α-lithium oxide was studied in PET-MAD-S 1.6 (machine-learned potential), where its average volume per atom equals 8 Å3/atom. In experiments on Li2O (Fm-3m), the volume is 8.23 Å³/atom (diffraction).
Within SevenNet-l3i5 (machine-learned potential), TaNbC (space group P3m1) (-3% biaxial strain in the (11-20) plane) is found to have an average volume per atom of 14 Å3/atom.
Within AM05, zinc blende gallium nitride (space group F-43m) is found to have an average volume per atom of 11 Å3/atom. When GaN (P63mc) is measured, the volume is 11.52 Å³/atom (diffraction).
Within r2SCAN meta-GGA, Sn3SeTe2 (space group P-3m1) (pressure: 8 GPa) is found to have an average volume per atom of 27 Å3/atom.
SiGe7 (space group P-43m) was studied in Tersoff (force field), where its average volume per atom equals 22 Å3/atom.
GaP (gallium phosphide) (space group P-6m2) was studied in SevenNet-l3i5 (machine-learned potential), where its average volume per atom equals 17 Å3/atom. In experiments on GaP (F-43m), the volume is 20.24 Å³/atom (diffraction).
Within MACE-MPA-0 (machine-learned potential), Ta2ZrNbSi8 (space group Amm2) is found to have an average volume per atom of 15 Å3/atom.
Within MACE-MPA-0 (machine-learned potential), palmierite-type Ba3Nb2O8 (space group R-3m) (+4.5% uniaxial strain along [1-100]) is found to have an average volume per atom of 19 Å3/atom. Experimentally, unstrained Ba3Nb2O8 (R-3m) has a volume of 17.29 Å³/atom (diffraction).
Al4RhRu3 (space group P4/mmm) (P4/mmm ordered phase, 33% dissimilar pairs) was studied in MACE-MPA-0 (machine-learned potential), where its average volume per atom equals 14 Å3/atom.
Within DFT-LDA, RuNi2 (space group Amm2) is found to have an average volume per atom of 11 Å3/atom.
Within PET-MAD-S 1.6 (machine-learned potential), Li3GeC2 (space group Imm2) is found to have an average volume per atom of 15 Å3/atom.
CuAu-ordered GaSb0.5As0.5 (+0.8% (110) biaxial strain) was studied in MACE-MPA-0 (machine-learned potential), where its average volume per atom equals 27 Å3/atom.
Within GGA-PBE, Sn2Cs2Cl3Br3 (space group P4mm) is found to have an average volume per atom of 38 Å3/atom.
TiZrBa2O6 (space group P4/mmm) was studied in GGA-PBE, where its average volume per atom equals 14 Å3/atom.
Within GGA-PBEsol, ZnSrF4 (space group Cmc2_1) is found to have an average volume per atom of 14 Å3/atom. In experiments on ZnSrF4 (I41/a), the volume is 14.42 Å³/atom (diffraction).
Pd3Ni3GeSi2 (space group P-6) was studied in WC, where its average volume per atom equals 13 Å3/atom.